crystal & symmetry & system & functional & remark & result & experiment \\
\hline
ordered CuGa$_{0.5}$Al$_{0.5}$Te$_{2}$ & I$\bar{4}$, No. 82 & - & PET-OMat-S+D3(BJ) (machine-learned potential) & - & Voigt–Reuss–Hill shear modulus 23.47 GPa; E$_{Hill}$ 61.82 GPa; elastic stiffness constant C$_{11}$ 75.39 GPa; elastic stiffness constant C$_{12}$ 47.09 GPa; elastic stiffness constant C$_{13}$ 46.88 GPa; elastic stiffness constant C$_{33}$ 74.87 GPa & - \\
ordered SnS$_{0.5}$Se$_{0.5}$ & Pmc2$_{1}$, No. 26 & - & DFT-LDA & - & Voigt–Reuss–Hill shear modulus 24.75 GPa; E$_{Hill}$ 61.81 GPa; ν$_{H}$ 0.248 & - \\
TiTaMoSi6 & P2 & - & PET-MAD-S 1.6 (machine-learned potential) & - & Voigt–Reuss–Hill shear modulus 143.2 GPa; E$_{Hill}$ 335.4 GPa; ν$_{H}$ 0.171; speed of sound (longitudinal, polycrystalline) 7.376 km/s; transverse sound velocity v$_{t}$ of the polycrystalline aggregate 4.647 km/s; Debye temperature Θ$_{D}$ from the average sound velocity 636.0 K & - \\
ordered Ta$_{0.5}$Nb$_{0.5}$MoP$_{2}$ & Amm2, No. 38 & - & MACE-MPA-0 (machine-learned potential) & - & Voigt–Reuss–Hill shear modulus 128.5 GPa; E$_{Hill}$ 322.6 GPa; ν$_{H}$ 0.255; speed of sound (longitudinal, polycrystalline) 6.881 km/s; transverse sound velocity v$_{t}$ of the polycrystalline aggregate 3.944 km/s; Debye temperature Θ$_{D}$ from the average sound velocity 531.1 K & - \\
ThSbSe & P4/nmm & on the lattice of ThSbTe & SevenNet-0 (machine-learned potential) & - & Voigt–Reuss–Hill shear modulus 17.11 GPa; E$_{Hill}$ 45.98 GPa; elastic stiffness constant C$_{11}$ 65.98 GPa; elastic stiffness constant C$_{12}$ 41.29 GPa; elastic stiffness constant C$_{13}$ 36.64 GPa; elastic stiffness constant C$_{33}$ 81.00 GPa & - \\
purple plague (AuAl2) & Fm-3m & - & MACE-MPA-0 (machine-learned potential) & - & Voigt–Reuss–Hill shear modulus 48.05 GPa; E$_{Hill}$ 125.4 GPa; elastic stiffness constant C$_{11}$ 155.4 GPa; elastic stiffness constant C$_{12}$ 82.94 GPa; elastic stiffness constant C$_{44}$ 58.01 GPa & - \\
PtPdNi$_{2}$ & I$\bar{4}$m2, No. 119 & - & EAM (force field) & - & Voigt–Reuss–Hill shear modulus 52.82 GPa; E$_{Hill}$ 145.8 GPa; elastic stiffness constant C$_{11}$ 233.5 GPa; elastic stiffness constant C$_{12}$ 187.0 GPa; elastic stiffness constant C$_{13}$ 182.0 GPa; elastic stiffness constant C$_{33}$ 255.2 GPa & - \\
hexagonal delafossite CuScO$_{2}$ & - & - & DFT (PBEsol) & - & Voigt–Reuss–Hill shear modulus 46.22 GPa; E$_{Hill}$ 125.6 GPa; elastic stiffness constant C$_{33}$ 390.3 GPa; elastic stiffness constant C$_{44}$ 18.80 GPa; transverse sound velocity v$_{t}$ of the polycrystalline aggregate 3.161 km/s & - \\
MgHfTiO5 & Amm2 & - & SevenNet-0 (machine-learned potential) & - & Voigt–Reuss–Hill shear modulus 59.35 GPa; E$_{Hill}$ 157.1 GPa; ν$_{H}$ 0.324; speed of sound (longitudinal, polycrystalline) 6.469 km/s; transverse sound velocity v$_{t}$ of the polycrystalline aggregate 3.303 km/s; Debye temperature Θ$_{D}$ from the average sound velocity 473.3 K & - \\
Mo$_{3}$Ti & Pm$\bar{3}$n, No. 223 & - & EAM (force field) & - & Voigt–Reuss–Hill shear modulus 110.3 GPa; E$_{Hill}$ 284.7 GPa; elastic stiffness constant C$_{11}$ 417.9 GPa; elastic stiffness constant C$_{12}$ 131.7 GPa; elastic stiffness constant C$_{44}$ 92.53 GPa; ν$_{H}$ 0.291 & - \\
GaAlNP & P3m1, No. 156 & - & PET-OMat-S (machine-learned potential) & - & Voigt–Reuss–Hill shear modulus 54.20 GPa; E$_{Hill}$ 137.4 GPa; elastic stiffness constant C$_{11}$ 165.8 GPa; elastic stiffness constant C$_{12}$ 55.28 GPa; elastic stiffness constant C$_{13}$ 53.69 GPa; elastic stiffness constant C$_{33}$ 242.3 GPa & - \\
Hg2SeTe & R3m & - & DFT (PBEsol) & doubtful & Voigt–Reuss–Hill shear modulus 12.13 GPa; E$_{Hill}$ 33.60 GPa; elastic stiffness constant C$_{11}$ 67.68 GPa; elastic stiffness constant C$_{33}$ 75.41 GPa; elastic stiffness constant C$_{44}$ 11.41 GPa; transverse sound velocity v$_{t}$ of the polycrystalline aggregate 1.252 km/s & - \\
ordered Si$_{0.5}$Ge$_{0.5}$ & Pmma, No. 51 & - & GFN1-xTB (tight binding) & - & Voigt–Reuss–Hill shear modulus 39.00 GPa; E$_{Hill}$ 100.2 GPa; ν$_{H}$ 0.284; empirical Vickers hardness estimate 5.890 GPa; speed of sound (longitudinal, polycrystalline) 5.976 km/s; transverse sound velocity v$_{t}$ of the polycrystalline aggregate 3.283 km/s & - \\
PdAuSn8 & C222 & - & PET-MAD-S 1.6 (machine-learned potential) & - & Voigt–Reuss–Hill shear modulus 19.02 GPa; E$_{Hill}$ 51.09 GPa; ν$_{H}$ 0.343; speed of sound (longitudinal, polycrystalline) 3.085 km/s; transverse sound velocity v$_{t}$ of the polycrystalline aggregate 1.508 km/s; Debye temperature Θ$_{D}$ from the average sound velocity 172.8 K & - \\
Ni$_{6}$AuCu$_{2}$Sn$_{3}$ & Immm, No. 71 & - & MACE-MPA-0 (machine-learned potential) & - & Voigt–Reuss–Hill shear modulus 32.32 GPa; E$_{Hill}$ 90.50 GPa; ν$_{H}$ 0.400; speed of sound (longitudinal, polycrystalline) 4.340 km/s; transverse sound velocity v$_{t}$ of the polycrystalline aggregate 1.770 km/s; Debye temperature Θ$_{D}$ from the average sound velocity 248.4 K & - \\
B1 ScN & - & - & DFT (r2SCAN) & - & Voigt–Reuss–Hill shear modulus 168.4 GPa; E$_{Hill}$ 400.0 GPa; elastic stiffness constant C$_{11}$ 419.3 GPa; elastic stiffness constant C$_{12}$ 110.4 GPa; elastic stiffness constant C$_{44}$ 178.5 GPa & - \\
Pt$_{6}$ZnIn & P4/mmm, No. 123 & - & MACE-MPA-0 (machine-learned potential) & - & Voigt–Reuss–Hill shear modulus 57.43 GPa; E$_{Hill}$ 156.5 GPa; elastic stiffness constant C$_{11}$ 278.9 GPa; elastic stiffness constant C$_{12}$ 126.6 GPa; elastic stiffness constant C$_{13}$ 166.1 GPa; elastic stiffness constant C$_{33}$ 235.3 GPa & - \\
antifluorite K2Se & Fm-3m & - & DFT-LDA & - & Voigt–Reuss–Hill shear modulus 9.35 GPa; E$_{Hill}$ 24.35 GPa; elastic stiffness constant C$_{11}$ 34.22 GPa; elastic stiffness constant C$_{12}$ 13.75 GPa; elastic stiffness constant C$_{44}$ 8.80 GPa & - \\
ordered SrZr$_{0.5}$Ti$_{0.5}$O$_{3}$ & Amm2, No. 38 & - & rigid-ion Morse (force field) & doubtful & Voigt–Reuss–Hill shear modulus 101.5 GPa; E$_{Hill}$ 255.0 GPa; ν$_{H}$ 0.257; speed of sound (longitudinal, polycrystalline) 7.783 km/s; transverse sound velocity v$_{t}$ of the polycrystalline aggregate 4.452 km/s; Debye temperature Θ$_{D}$ from the average sound velocity 621.4 K & - \\
cubic Mg$_{2}$Sn & - & - & CHGNet 0.3.0 (machine-learned potential) & - & Voigt–Reuss–Hill shear modulus 4.13 GPa; E$_{Hill}$ 11.97 GPa; elastic stiffness constant C$_{11}$ 44.17 GPa; elastic stiffness constant C$_{12}$ 35.57 GPa; elastic stiffness constant C$_{44}$ 4.02 GPa; ν$_{H}$ 0.448 & shear modulus 34.2 GPa (Voigt average from measured stiffnesses), C11 82.4 GPa (300 K), C12 20.8 GPa (300 K), C44 36.6 GPa \\
MnNiSe$_{2}$ & R$\bar{3}$m, No. 166 & - & MACE-MPA-0 (machine-learned potential) & - & Voigt–Reuss–Hill shear modulus 27.59 GPa; E$_{Hill}$ 74.46 GPa; elastic stiffness constant C$_{11}$ 123.3 GPa; elastic stiffness constant C$_{12}$ 65.87 GPa; elastic stiffness constant C$_{13}$ 64.94 GPa; elastic stiffness constant C$_{33}$ 105.0 GPa & - \\
InSbSe$_{2}$Te & R3m, No. 160 & - & PBE+D3(BJ) & - & Voigt–Reuss–Hill shear modulus 13.96 GPa; E$_{Hill}$ 37.16 GPa; elastic stiffness constant C$_{11}$ 74.49 GPa; elastic stiffness constant C$_{12}$ 34.35 GPa; elastic stiffness constant C$_{13}$ 23.58 GPa; elastic stiffness constant C$_{33}$ 39.56 GPa & - \\
Al$_{3}$As$_{2}$Sb & Imm2, No. 44 & - & PET-OMAD-S (machine-learned potential) & - & Voigt–Reuss–Hill shear modulus 34.17 GPa; E$_{Hill}$ 86.30 GPa; ν$_{H}$ 0.263; empirical Vickers hardness estimate 5.160 GPa; speed of sound (longitudinal, polycrystalline) 5.196 km/s; transverse sound velocity v$_{t}$ of the polycrystalline aggregate 2.948 km/s & - \\
Cd$_{2}$HgF$_{6}$ & C2/m, No. 12 & - & SevenNet-0+D3(BJ) (machine-learned potential) & - & Voigt–Reuss–Hill shear modulus 15.45 GPa; E$_{Hill}$ 43.69 GPa; maximum zone-centre phonon frequency ω$_{max}$ of the modelled cell 349.3 cm⁻¹; energy relative to the Immm ordering 0.821 meV atom⁻¹; ν$_{H}$ 0.414; speed of sound (longitudinal, polycrystalline) 3.826 km/s & - \\
SrTiO$_{3}$ & R3m, No. 160 & - & PET-OMAD-S (machine-learned potential) & doubtful: the cell is unstable against strain in DFT & Voigt–Reuss–Hill shear modulus 70.37 GPa; E$_{Hill}$ 181.6 GPa; elastic stiffness constant C$_{11}$ 290.4 GPa; elastic stiffness constant C$_{12}$ 94.60 GPa; elastic stiffness constant C$_{13}$ 68.99 GPa; elastic stiffness constant C$_{33}$ 256.6 GPa & SrTiO3 (Pm-3m): Young's modulus 285 GPa; SrTiO3 (perovskite, Pm-3m): shear modulus 117 GPa (isotropic aggregate) \\
Ba$_{3}$Zr$_{2}$TiO$_{9}$ & P4/mmm, No. 123 & - & MACE-MPA-0 (machine-learned potential) & - & Voigt–Reuss–Hill shear modulus 89.92 GPa; E$_{Hill}$ 225.7 GPa; elastic stiffness constant C$_{11}$ 281.5 GPa; elastic stiffness constant C$_{12}$ 90.24 GPa; elastic stiffness constant C$_{13}$ 88.73 GPa; elastic stiffness constant C$_{33}$ 283.9 GPa & - \\
B$_{2}$NP & P$\bar{6}$m2, No. 187 & - & rev-vdW-DF2 & doubtful & Voigt–Reuss–Hill shear modulus 43.99 GPa; E$_{Hill}$ 113.7 GPa; elastic stiffness constant C$_{11}$ 438.9 GPa; elastic stiffness constant C$_{12}$ 228.7 GPa; elastic stiffness constant C$_{13}$ 0.18 GPa; elastic stiffness constant C$_{33}$ 33.13 GPa & - \\
In$_{2}$GaSb$_{3}$ & P3m1, No. 156 & - & DFT (PBE) & - & Voigt–Reuss–Hill shear modulus 21.06 GPa; E$_{Hill}$ 53.48 GPa; elastic stiffness constant C$_{11}$ 69.44 GPa; elastic stiffness constant C$_{12}$ 24.58 GPa; elastic stiffness constant C$_{13}$ 20.98 GPa; elastic stiffness constant C$_{33}$ 76.61 GPa & - \\
Sc3SnC & Pm-3m & on the lattice of Sc3AlC & PET-OMat-S (machine-learned potential) & - & Voigt–Reuss–Hill shear modulus 82.84 GPa; E$_{Hill}$ 197.9 GPa; elastic stiffness constant C$_{11}$ 232.2 GPa; elastic stiffness constant C$_{12}$ 46.00 GPa; elastic stiffness constant C$_{44}$ 76.62 GPa; ν$_{H}$ 0.195 & - \\
BaSrBiCl & P4/mmm, No. 123 & - & DFT (r2SCAN) & - & Voigt–Reuss–Hill shear modulus 17.53 GPa; E$_{Hill}$ 43.70 GPa; elastic stiffness constant C$_{11}$ 52.33 GPa; elastic stiffness constant C$_{12}$ 24.60 GPa; elastic stiffness constant C$_{13}$ 5.78 GPa; elastic stiffness constant C$_{33}$ 81.87 GPa & - \\
Mg$_{4}$MnO$_{5}$ & R$\bar{3}$m, No. 166 & - & rigid-ion Morse (force field) & - & Voigt–Reuss–Hill shear modulus 94.92 GPa; E$_{Hill}$ 237.6 GPa; elastic stiffness constant C$_{11}$ 286.4 GPa; elastic stiffness constant C$_{12}$ 97.53 GPa; elastic stiffness constant C$_{13}$ 93.90 GPa; elastic stiffness constant C$_{33}$ 291.4 GPa & - \\
NaYBi$_{6}$ & P4/mmm, No. 123 & - & PET-OMAD-S (machine-learned potential) & - & Voigt–Reuss–Hill shear modulus 13.64 GPa; E$_{Hill}$ 37.56 GPa; elastic stiffness constant C$_{11}$ 60.99 GPa; elastic stiffness constant C$_{12}$ 44.36 GPa; elastic stiffness constant C$_{13}$ 46.43 GPa; elastic stiffness constant C$_{33}$ 62.42 GPa & - \\